Computed values

Q: What does PBE+D3(BJ) give for ordered VS1.5Te0.5 in P3m1, no. 156 (on the lattice of Mo2S3Te)?
A: The total magnetic moment per atom is 0.27 μ_B/atom.

Task: estimate the DFT (PBE) result for CoAl2 in P-3m1.
Answer: total magnetic moment per atom 0.15 μ_B/atom

In experiments on unstrained CrTe (NiAs-type hexagonal, P63/mmc), the saturation moment per atom is 1.15 μB (2 K, vibrating sample magnetometry).
Q: What does hybrid DFT (HSE06) give for NiAs-type CrTe in P6_3/mmc, no. 194 (-1% uniaxial strain along [11-20])?
A: The total magnetic moment per atom is 2.00 μ_B/atom.

Experimentally, CrTe2 (P-3m1) has a saturation moment per atom of 0.5667 μB.
Q: What does revPBE give for CrTe2 in Pa-3, no. 205 (spins alternating (001) planes)?
A: The total magnetic moment per atom is 0.00 μ_B/atom.

Q: What does DFT (r2SCAN) give for Nd2Li3Ag in R-3m, no. 166 (+3% uniaxial strain along [0001])?
A: The total magnetic moment per atom is 1.58 μ_B/atom.

When Ni (Fm-3m) is measured, the saturation moment per atom is 0.606 μB (at absolute zero).
Task: estimate the DFT (PBEsol) result for Ni (remark: doubtful).
Answer: total magnetic moment per atom 0.66 μ_B/atom

Q: What does DFT (r2SCAN) give for LiMnF3 in R-3, no. 148 (-1% biaxial strain in the (11-20) plane)?
A: The total magnetic moment per atom is 0.00 μ_B/atom.

Task: estimate the DFT (r2SCAN) result for Rb2Li3NiO4 in Ibam, no. 72.
Answer: total magnetic moment per atom 0.00 μ_B/atom

Q: What does rev-vdW-DF2 give for CrGaS2I2 in Pmm2?
A: The total magnetic moment per atom is 0.50 μ_B/atom.

Q: What does PBE+U give for Ni2Ga6B4O17 in Cm, no. 8?
A: The total magnetic moment per atom is 0.14 μ_B/atom.

Q: What does AM05 give for CoPt2Ni in Pmmm, no. 47 (-1.5% biaxial strain in the (001) plane)?
A: The total magnetic moment per atom is 0.76 μ_B/atom.

Task: estimate the DFT (r2SCAN) result for WCrN2 in P3m1, no. 156 (on the lattice of WMoN2).
Answer: total magnetic moment per atom 0.52 μ_B/atom